Computed values

* AlGeSc [Cmcm]: r²SCAN a-axis length 3.918 angstrom, b 9.934 angstrom, c-axis length 5.513 angstrom, ρ$_{calc}$ 4.475 g cm⁻³, average nearest-neighbor distance ⟨d$_{NN}$⟩ 2.693 angstrom, shortest interatomic distance d$_{min}$ 2.654 angstrom; vs experiment: a = 3.934, b = 9.928, c = 5.519 Å (cell quoted from ICSD entry 608009, on the paper's own axes)
* Sr5Ge2Sb [Fmmm], neutral Sr vacancy (9-fold site), 32-atom cell: HSEsol electronic density of states near the Fermi level (within about 0.4 eV) 0.229 states/eV per atom
* Ge$_{8}$S$_{3}$Se$_{5}$ [P1], neutral S vacancy defect (site 1 of 2), 32-atom supercell, elemental reference states: DFT-LDA defect formation enthalpy ΔH$_{f}$ 2.46 eV
* Hf$_{2}$Mo$_{3}$Si$_{4}$ [P2$_{1}$/c], (010) face, film 6.7 angstroms in thickness: rev-vdW-DF2 (remark: doubtful: it includes the strain energy of another functional's geometry) surface energy 2.56 J/m2
* Co$_{2}$CuPt$_{2}$ [Imm2], (010) face, film 3.6 angstroms in thickness: GGA-PBEsol electronic density of states near the Fermi level (within about 0.2 eV) 1.221 states/eV per atom, spin polarisation near the Fermi level -67.44 %, maximum local spin moment 2.017 μ_B
* Ba3CaSn2O9 [P-3m1], neutral O vacancy (next to 1 Ca and 1 Sn), 30-atom cell: r²SCAN electronic density of states near the Fermi level (within about 0.4 eV) 0.633 states/eV per atom
* La$_{2}$Pd$_{3}$Sn$_{4}$Zn [C222], Pt substituting for Pd (5-fold site), substituted fraction x = 1/9: HSE03 electronic density of states near the Fermi level (within about 0.4 eV) 0.360 states/eV per atom
* Ag$_{3}$CuS$_{8}$Sn$_{2}$Zn$_{2}$ [P1]: HSE (remark: doubtful: it includes the strain energy of another functional's geometry) mixing enthalpy with respect to Pmc21 Cu$_{2}$ZnSnS$_{4}$ and Pmc21 Ag$_{2}$ZnSnS$_{4}$ 5.862 meV atom⁻¹
* Rb2PdCl4F2 [C2/m]: HSE12 calculated maximum gap around the Fermi energy 3.064 eV, calculated highest occupied to lowest unoccupied eigenvalue gap 3.064 eV
* In$_{8}$P$_{5}$Sb$_{3}$ [Cm], neutral antisite Sb on the P sublattice (site 1 of 5), 32-atom supercell, elemental reference states: r²SCAN defect formation enthalpy ΔH$_{f}$ 0.47 eV
* PtTa$_{4}$ [I4/m]: HSEsol electronic density of states near the Fermi level (within about 0.4 eV) 0.578 states/eV per atom
* Fe$_{3}$Ta$_{2}$Ti [P4/mmm], Cu substituting for Fe (14-fold site), substituted fraction x = 1/12: GGA-PBEsol a-axis length 2.997 angstrom, c-axis length 9.012 angstrom, average bond length at the dopant site (14 nearest neighbors) 2.777 angstrom, change in cell volume per atom 0.614 %
* Fe$_{2}$NiTe$_{2}$ [Ibam], two-dimensional structure, layer count 2: r²SCAN+D3(BJ) magnetic moment per atom 1.41 Bohr magnetons per atom
* IrLa$_{6}$O$_{14}$Rh [C2/m]: r²SCAN (remark: doubtful) formation energy -2.85 eV atom⁻¹
* Na3GaI4 [I4/mmm], Si substituting for Ga, 1 in 4: HSE calculated highest occupied to lowest unoccupied eigenvalue gap 0.000 eV
* BiCuZn [Cmcm], two-dimensional structure, 1L: vdW-DF2 (remark: doubtful) work function φ 4.35 eV
* Al$_{3}$Fe$_{4}$V [P4/mmm], In substituting for Al (site 2 of 2), substituted fraction x = 1/12: r²SCAN electronic density of states near the Fermi level (within about 0.4 eV) 0.546 states/eV per atom, maximum local spin moment 2.616 μ_B
* AgCoF4 [Cmmm], (010) surface, 3.6 Å film: GGA-PBEsol (remark: not the ground state) work function φ 6.78 eV
* Sb2Te5, neutral Sb vacancy in a sheet, 35-atom cell, Sb-rich: SOGGA (remark: doubtful: it includes the strain energy of another functional's geometry) defect formation enthalpy ΔH$_{f}$ 1.10 eV
* GdPS [Pnma], Br substituting for S (site 2 of 2), substituted fraction x = 1/16: GGA-PBEsol calculated highest occupied to lowest unoccupied eigenvalue gap 0.000 eV
* ZrS$_{2}$ (zirconium disulfide) [Fd-3m], (001) face, film 12.9 angstroms in thickness: HSE calculated smallest valence-to-conduction band gap at the same k-point 1.347 eV
* CeP$_{2}$Ru$_{2}$ [I4/mmm]: r²SCAN electronic density of states near the Fermi level (within about 0.4 eV) 0.927 states/eV per atom
* AgCoHf$_{4}$ [P4/mmm], (110) face, film 4.5 angstroms in thickness: mBEEF electronic density of states near the Fermi level (within about 0.2 eV) 0.961 states/eV per atom, maximum local spin moment 1.021 μ_B
* AlC$_{3}$Ti$_{4}$ [P6$_{3}$/mmc], B substituting for C (site 1 of 2), 5.56% B substitution: HSE electronic density of states near the Fermi level (within about 0.4 eV) 0.208 states/eV per atom
* Ge5C [P-3m1], neutral C interstitial, 36-atom cell: r²SCAN largest displacement magnitude among host-lattice atoms 1.826 angstrom
* CS$_{5}$Y$_{5}$ [C2/m], (100) face, film 11.5 angstroms in thickness: r²SCAN work function φ 3.24 eV
* AlSb$_{2}$Y$_{6}$ [P-62m], (10-10) face, film 7.1 angstroms in thickness: PET-OMAD-S (machine-learned potential) surface energy 0.89 J/m2
* Fe2O3 [R-3c]: mBEEF electronic density of states near the Fermi level (within about 0.4 eV) 0.896 states/eV per atom, spin polarisation near the Fermi level -29.37 %, maximum local spin moment 3.056 μ_B; vs experiment: ordered moment = 5 μB (α, corundum, for Fe)
* BaNi$_{3}$P$_{2}$ [C2/m], (100) face, film 13.2 angstroms in thickness: MS-B86bl work function φ 3.03 eV
* FeO$_{6}$Rb$_{2}$Se$_{2}$ [R-3m], neutral antisite Fe on the Se sublattice, 44-site supercell: GGA-PBEsol total magnetization of the cell 18 μ_B, maximum local spin moment 3.600 μ_B
* LiNb$_{3}$O$_{8}$ (lithium triniobate) [Cm], Pb substituting for Li, substituted fraction x = 1/4: MS1 (remark: doubtful: the moment doesn't fit the electron count, so bands are partly filled on this k-mesh) total magnetization of the cell 0.874 μ_B, maximum local spin moment 0.195 μ_B
* C$_{2}$InSbV$_{4}$ [P-6m2]: GGA-PBEsol mean atomic volume 13.1 A^3/atom